Calculated properties

β-bismuth fluoride, neutral H at an interstitial site, 32-atom supercell; r²SCAN+D3(BJ)-ATM (remark: doubtful: it relaxed to a cell whose proportions differ from the given one's by over 8%); total spin magnetic moment of the cell: 1 μB; largest local spin magnetic moment μ_spin: 0.224 μB
ordered AlAs0.875Sb0.125 (space group Cm), neutral Al self-interstitial, pure-element reservoirs, 48-atom supercell; MACE-MPA-0 (machine-learned potential); E_f: 1.76 eV
RhSn2 (space group I4/mcm), Si substituting for Rh, 1 in 8; WC; electronic density of states near the Fermi level (within about 0.4 eV): 0.444 states/eV per atom
La2CrGa6 (space group Fm-3m); hybrid DFT (HSE06) (remark: not the ground state); net spin moment: 0.35 μB per atom
TaPt9Cu2 (space group P4/mmm), Ta-site Mo, 1/4 substitution; N12 (remark: doubtful: it includes the strain energy of another functional's geometry); substitutional energy: 1.83 eV
Nb3ReSe8 (space group Cm), two-dimensional structure, 2L; DFT-PBEsol; net spin moment: 0.00 μB per atom
Fe3CoPt2Ni6 (space group Pm); DFT-PBEsol; volume per atom: 11.5 A^3/atom
KRb3AuBr2Cl (space group Pm); HLE17 (remark: doubtful); harmonic mean of the directional hole effective masses: 4.076 m_0
Ir4Rh3 (space group I4/mmm); MACE-MPA-0 (machine-learned potential); lowest zone-center optical phonon frequency (negative if imaginary): 70.57 cm^-1
HfPt4Se9Te (space group P3m1), neutral Se vacancy (site 6 of 9), 45-atom supercell; HSE06+D3(BJ); electronic density of states near the Fermi level (within about 0.4 eV): 0.172 states/eV per atom
ZrCu2Sn (space group P6_3/mmc), Zr-site Ta, 1/8 substitution; r²SCAN+SOC (remark: doubtful: it includes the strain energy of another functional's geometry); substitutional energy: 2.41 eV
TaMoCN (space group P3m1); DFT (LDA); electronic density of states near the Fermi level (within about 0.4 eV): 0.331 states/eV per atom
Na2LiRhH6 (space group P-3m1), neutral Li self-interstitial, pure-element reservoirs, 60-atom supercell; rev-vdW-DF2 (remark: doubtful: it includes the strain energy of another functional's geometry); E_f: 0.24 eV
RhPtPd6 (space group P4/mmm), neutral Rh vacancy, 32-atom supercell; r²SCAN+rVV10; electronic density of states near the Fermi level (within about 0.4 eV): 1.606 states/eV per atom
KBiO2 (space group C2/c), (100) surface, 12.8-Å-thick slab; MACE-MPA-0 (machine-learned potential); specific surface energy: 0.46 J/m²
Ta2VW3 (space group P4/mmm); DFT-PBEsol (remark: without LO-TO splitting); highest-frequency Γ mode without LO–TO splitting: 301 cm^-1
Hf2PtAu (space group P2_1/m), (001) surface, 12.6-Å-thick slab; DFT-PBEsol; specific surface energy: 1.80 J/m²
Li2HgSnTe4 (space group I-42m); DFT (LDA); calculated widest DOS gap near the Fermi level EF: 0.464 eV; calculated highest occupied to lowest unoccupied eigenvalue gap: 0.464 eV
CoAuIn (space group P3m1), (11-20) surface, 4.4-Å-thick slab; HSEsol; work function Φ: 4.47 eV
ZrPd3 (space group I4/mmm); DFT (LDA) (remark: doubtful: it includes the strain energy of another functional's geometry); enthalpy of formation: -0.79 eV per atom; vs lab value: ZrPd3 (P63/mmc): formation enthalpy -338 kJ/mol
Cu2ZrSSeTe (space group C2/m), (001) surface, 21.1-Å-thick slab; HSEsol; CBM depth below vacuum: 3.71 eV
VCr2 (space group I4/mmm), (001) surface, 12.9-Å-thick slab; DFT-PBEsol; electronic density of states near the Fermi level (within about 0.2 eV): 0.661 states/eV per atom; spin polarization P close to the Fermi level: 5.30 %; largest local spin magnetic moment μ_spin: 1.999 μB
ilmenite-type sodium manganese trichloride; hybrid DFT (HSE06) (remark: doubtful: it includes the strain energy of another functional's geometry); enthalpy of formation: -1.74 eV per atom; vs lab value: formation enthalpy -214.5 kcal/mol, or -1.86 eV/atom (298 K, solution calorimetry)
stannite Cu2CdSnTe4, Cd-site Pd, 1/4 substitution; DFT-PBEsol; calculated highest occupied to lowest unoccupied eigenvalue gap: 0.000 eV